Calculated properties

formula & space group & system & theory & remark & result & experiment \\
\hline
Mo$_3$N$_4$ & P$\bar{3}$m1 & - & DFT (r2SCAN) & - & volume 10.6 Å³/atom & - \\
TiNiSiO$_5$ & Cc & - & r2SCAN+U & - & volume 10.8 Å³/atom & - \\
Cs$_2$AgO$_4$N & Pca2$_1$ & - & DFT (r2SCAN) & - & ρ 4.43 g/cm³; energy above the convex hull of competing phases 53 meV per atom; cohesive energy 3.47 eV per atom & - \\
Fe$_2$CdTe$_4$ & I$\bar{4}$2m & - & DFT (r2SCAN) & - & heat of formation -0.14 eV per atom & - \\
V$_3$YSr$_8$O$_{16}$ & I4/m & - & r2SCAN+U & - & ρ 5.04 g/cm³; energy above the convex hull of competing phases 42 meV per atom & - \\
Cr$_2$Se$_3$ (dichromium triselenide) & R$\bar{3}$c & - & r2SCAN+rVV10 & - & maximum local magnetic moment 2.93 μ_B; magnetization 0.71 T; energy advantage of parallel spin alignment over the best alternative arrangement 37.4 meV per magnetic atom & Cr2Se3 (R-3): ordered moment 2.6 μB (for Cr, 6.5 K, quoted from the magnetic structure study of Adachi et al.) \\
Al$_3$Rb$_2$CsSi$_{14}$ & R$\bar{3}$ & - & LAK & - & heat of formation -0.04 eV per atom & - \\
TlInO2 & I-42d & - & hybrid DFT (HSE06) & - & calculated band-gap energy 2.90 eV & - \\
MoRuPdO$_6$ & P$\bar{1}$ & - & DFT (r2SCAN) & - & volume 11.2 Å³/atom & - \\
Ga$_2$MoB & Pmmm & - & DFT (r2SCAN) & - & ρ 6.42 g/cm³; energy above the convex hull of competing phases 165 meV per atom; cohesive energy 4.49 eV per atom; electronic density of states at the Fermi level N(E$_F$) 0.40 per eV per atom & - \\
Co$_2$Fe$_2$B & Amm2 & - & DFT (r2SCAN) & the magnetic order is undecided & net magnetization 1.75 μB per atom & - \\
Zn$_2$ScGe$_3$ & Pmm2 & - & DFT (r2SCAN) & - & heat of formation -0.25 eV per atom & - \\
Hf$_2$NiO$_5$ & C2/m & - & r2SCAN+U & - & calculated band-gap energy 3.18 eV & - \\
Li5In2VS8 & P-42m & - & GW (G₀W₀@r2SCAN) & - & calculated band-gap energy 3.21 eV & - \\
SrScO2 & Pmn21 & - & DFT (r2SCAN) & the magnetic order is undecided & maximum local magnetic moment 0.07 μ_B; magnetization 0.00 T; absolute DOS spin polarization at E$_F$ 0.00 % & - \\
VO$_2$ (vanadium dioxide) & Pmn2$_1$ & - & r2SCAN+U & - & calculated smallest direct band-gap energy E$_g$,dir 0.94 eV & - \\
Sr2MgIn2N4 & P-6m2 & - & DFT (r2SCAN) & - & ρ 5.65 g/cm³; energy above the convex hull of competing phases 171 meV per atom; cohesive energy 3.71 eV per atom; electronic density of states at the Fermi level N(E$_F$) 0.01 per eV per atom & - \\
NiAgPS$_4$ & Pnma & - & r2SCAN+rVV10 & - & ρ 4.18 g/cm³; energy above the convex hull of competing phases 99 meV per atom; cohesive energy 3.68 eV per atom & - \\
Nb$_3$Hf$_2$S$_2$ & I4/mmm & - & DFT (r2SCAN) & - & heat of formation -0.90 eV per atom & - \\
WAlN$_3$ & R$\bar{3}$ & - & DFT (r2SCAN) & - & bulk modulus B 249 GPa & - \\
BaZn2S3 & Cc & - & DFT (r2SCAN) & - & ρ 4.32 g/cm³; energy above the convex hull of competing phases 34 meV per atom; cohesive energy 3.75 eV per atom & - \\
LiCoTe & F-43m & - & DFT (r2SCAN) & - & volume 20.1 Å³/atom & - \\
Er2NiAs2 & P63/mmc & - & hybrid DFT (HSE06) & 4f levels left out & calculated band-gap energy 0.00 eV & - \\
AlTaO4 & I41md & - & hybrid DFT (HSE06) & - & volume 10.3 Å³/atom & AlTaO4 (C2/m): volume 11.73 Å³/atom (diffraction) \\
Co$_2$Sr$_3$O$_5$Br$_2$ & Imm2 & element: Co & r2SCAN+U (U by linear response) & - & DFT+U electronic band gap (r2SCAN functional, own Hubbard U, V omitted) 1.64 eV & - \\
In$_2$Ca & P6$_3$/mmc & - & the RPA on formation and cohesion (on r2SCAN's orbitals) & - & cohesive energy E$_{coh}$ from ACFDT-RPA 2.61 eV per atom & - \\
Sr7Ti2Ta4O21 & R32 & no spin & DFT (r2SCAN) & - & ρ 6.68 g/cm³; cohesive energy 6.69 eV per atom & - \\
Mn$_2$SiO$_4$ (manganese(II) orthosilicate) & Pnma & - & r2SCAN+U & - & maximum local magnetic moment 4.26 μ_B; magnetization 0.00 T; energy advantage of parallel spin alignment over the best alternative arrangement -22.9 meV per magnetic atom & ordered moment 4.33 μB (tephroite, single crystal, for Mn, 20 K, M2 site, antiferromagnetic component, in applied magnetic field, polarized neutron diffraction) \\
FeAl3 & P4/mmm & - & DFT (r2SCAN) & - & bulk modulus B 120 GPa & - \\
Sn$_4$Ga$_3$Ni$_3$ & Im$\bar{3}$m & - & DFT (r2SCAN) & - & shear modulus 16 GPa; Young's modulus of elasticity 46 GPa & - \\
Ta17CrC9 & P3m1 & - & DFT (r2SCAN) & - & volume 13.7 Å³/atom & - \\
FeAl2B2 & P4/mbm & - & DFT (r2SCAN) & - & volume 9.5 Å³/atom & - \\